Calculated properties

Formula, Space group, System, measured, Functional, Remark, Result
Ni3Se2 (trinickel diselenide), R32, same cell size and shape as Ni3S2, -, PBE, -, mean distance to the nearest neighbour 2.256 Å; mean distance from the Se site to its 6 nearest neighbours 2.308 Å
YNbO4 (yttrium niobate), P2/c, +0.75% isotropic strain within the (010) plane, unstrained YNbO4 (C2/c): volume = 12.22 Å³/atom (diffraction), PBE, -, volume 12.6 Å³ per atom
AgNaO, P4/mmm, -, -, PBE, without LO-TO splitting, top optical phonon 570 cm⁻¹
ZnSnPAs, Pmm2, -, -, revPBE+D3(BJ), -, energy of formation -0.11 eV per atom
LiTaO3 (lithium tantalate), P4/mbm, -, "LiTaO3 (R3c): Young's modulus = 200 GPa (approximate value); LiTaO3 (trigonal, R3c): shear modulus = 92.02 GPa (298 K, Hill average of single-crystal elastic constants)", SevenNet-l3i5 (machine-learned potential), -, shear modulus (Hill average) 96.97 GPa; Young's modulus (Hill average) 238.7 GPa; energy relative to the R3c structure 86.20 meV/atom
Mg4PI5, P-62m, -, -, PET-OMAD-S (machine-learned potential), -, shear modulus (Hill average) 7.02 GPa; Young's modulus (Hill average) 19.16 GPa; elastic constant C11 29.04 GPa; elastic constant C12 25.55 GPa; elastic constant C13 12.37 GPa; elastic constant C33 55.45 GPa
MgHfO3 (magnesium hafnate), R32, -, -, PBE, -, shear modulus (Hill average) 71.16 GPa; Young's modulus (Hill average) 183.9 GPa; elastic constant C11 260.8 GPa; elastic constant C12 115.2 GPa; elastic constant C13 86.47 GPa
Pb4Zn4S3Te5, P3m1, -, -, MACE-MPA-0 (machine-learned potential), -, energy of formation -0.39 eV per atom
beta-platinum(II) iodide, -, strained +4.5% in shear between [100] and [010], -, rev-vdW-DF2, -, mean distance to the nearest neighbour 2.625 Å; shortest distance from I to its first shell of neighbours 2.613 Å; longest distance from I to its first shell of neighbours 2.667 Å
MgSn3O4, Pmm2, -, -, PBE+D3(BJ), -, mean electron mass 0.42 electron masses
CdNiTe2, R-3m, -, -, PBEsol, -, density of states within about 0.2 eV of the Fermi level 0.544 states/eV per atom; mean Fermi velocity 6.183 10⁵ m/s
SnSiO4, P21, -, -, RPBE, -, hole mass (harmonic mean over directions) 4.667 m_e
AlGaZnO4, R3m, -, -, PBEsol+U, -, calculated smallest direct gap 2.274 eV
Cu3Al3N2F6, P-4m2, at 4 GPa, -, PET-MAD-S 1.6 (machine-learned potential), -, volume 10.0 Å³ per atom
Mg2SiSe6S, -, "ultrathin sheet, in-plane εxx = εyy = -0.75%", -, r2SCAN, "doubtful: the cells may differ in a second way, such as a distortion that only some of them made, so their differences needn't come from the stated change", ionization potential 6.20 eV
Ba2ZrTiO6, P4/mmm, uniaxial [110] strain of +2%, -, rigid-ion Morse (force field), -, volume 14.0 Å³ per atom
Ni2Cu2N, P4/mmm, uniaxial [110] strain of -0.8%, -, PBE, doubtful, density of states within about 0.2 eV of the Fermi level 0.616 states/eV per atom; spin polarisation near the Fermi level -38.22 %
YGaAlN3, Cm, +1.5% uniaxial strain along [001], -, PBE, -, "energy relative to the unstrained cell 1.520 meV/atom; uniaxial stress, positive in tension 2.662 GPa"
In4AlGa3P6As2, Pm, -0.8% isotropic strain within the (001) plane, -, PBE, -, "energy relative to the unstrained cell 1.399 meV/atom; mean in-plane stress, positive in tension -1.125 GPa"
Sn3GeO8, Cmmm, -, -, PBEsol, doubtful: it includes the strain energy of another functional's geometry, energy relative to the Pmm2 order -12.64 meV/atom
Li2InGaO4, C2/m, -, -, r2SCAN, doubtful, hole mass (harmonic mean over directions) 1.297 m_e
Sc2NF2Br, P-6m2, -, -, LDA, -, calculated smallest direct gap 1.910 eV
Cs2LiGaI6, P4/mmm, -, -, PBE, -, volume 42.0 Å³ per atom
rock salt barium selenide, Fm-3m, +2.4% isotropic strain within the (001) plane, unstrained BaSe (Fm-3m): volume = 35.94 Å³/atom (diffraction), r2SCAN, -, volume 38.2 Å³ per atom
HgCdSe2, P3m1, strained +4.5% in shear between [1-100] and [0001], -, PET-OMAD-S+D3(BJ) (machine-learned potential), without LO-TO splitting, top optical phonon 192 cm⁻¹
SrTiO3, R3m, -, "SrTiO3 (Pm-3m): refractive index = 2.409 (single crystal, at 589 nm); SrTiO3 (perovskite, Pm-3m): electronic permittivity = 5.2; SrTiO3 (phase not stated): size of the birefringence = 0.0024 (single crystal, fully 18O-substituted, approximate low-temperature maximum, under 1.40 kV/cm along [110], rotating analyzer)", LDA, -, mean electronic relative permittivity 6.224; long-wavelength refractive index (mean over directions) 2.495; birefringence (extraordinary less ordinary index) -0.019
CoNi7Al8, Pmmm, -, -, EAM (force field), -, lowest optical phonon at the zone centre (negative if imaginary) 110.9 cm⁻¹
BaCr2Sb2O7, C2, -, -, r2SCAN, -, net moment 0.00 μB per atom
Ga7N2P3As2, Cm, -, -, PBEsol, -, mean distance from the Ga site to its first shell of neighbours 2.243 Å
ZrSe3 (zirconium triselenide), P21/m, uniaxial [100] strain of +1.5%, unstrained ZrSe3 (P21/m): volume = 23.74 Å³/atom (diffraction), GFN1-xTB (tight binding), -, volume 22.2 Å³ per atom
Ga2AlB3N6, P3m1, -, -, PET-OMat-S (machine-learned potential), -, energy of formation -0.64 eV per atom
Pb4SSeTe2, Pm, -, -, rVV10, -, volume 33.3 Å³ per atom